Task: estimate the PBEsol result for a (001) film of Nd1 Te1 (about 10 Å thick, with La for the outermost Nd).
Answer: total magnetic moment per atom 0.63 μB per atom

In experiments on Cl1 Dy1 O1 (P4/nmm), the saturation moment per atom is 3.067 μB (tetragonal PbFCl-type, single crystal, in a saturating field, along a, 2 K, magnetometry).
Task: estimate the r2SCAN result for Cl1 Dy1 O1 (P4/nmm, #129).
Answer: total magnetic moment per atom 1.67 μB per atom

Task: estimate the LDA result for Cr1 Ir2 Rh1 (I-4m2, #119).
Answer: total magnetic moment per atom 0.28 μB per atom

Task: estimate the r2SCAN result for ZrCo2Ni4 (I4/mmm).
Answer: total magnetic moment per atom 0.65 μB per atom

Task: estimate the mBEEF result for the (10-10) surface of MgVN2 (R-3m) (5.0 Å film).
Answer: total magnetic moment per atom 0.16 μB per atom

Q: What does HSE06 give for the (11-20) surface of Cl6 Cr1 Na1 Tl2 (P-3m1, #164) (10.3 Å film)?
A: The total magnetic moment per atom is 0.30 μB per atom.

Q: What does r2SCAN+rVV10 give for the (0001) surface of Mn1 Ni3 (P6$_{3}$/mmc, #194) (6.1 Å film)?
A: The total magnetic moment per atom is 1.56 μB per atom.

Q: What does r2SCAN give for the (101) surface of Co2 Fe6 N1 (I4/mmm, #139) (8.2 Å film)?
A: The total magnetic moment per atom is 2.33 μB per atom.

Q: What does MGGAC give for the (100) surface of Fe5 Rh1 (C2/m, #12) (17.2 Å film)?
A: The total magnetic moment per atom is 2.56 μB per atom.

Q: What does PBEsol give for the (110) surface of Co1 Ni2 Sn4 (C2/m, #12) (3.8 Å film) (remark: doubtful)?
A: The total magnetic moment per atom is 0.29 μB per atom.

Q: What does HSE06 give for the (11-20) surface of RaRhF6 (R-3m) (11.4 Å film)?
A: The total magnetic moment per atom is 0.12 μB per atom.

Task: estimate the HSE12 result for the (100) surface of C1 Cl2 Eu2 N2 (C2/m, #12) (14.2 Å film).
Answer: total magnetic moment per atom 2.00 μB per atom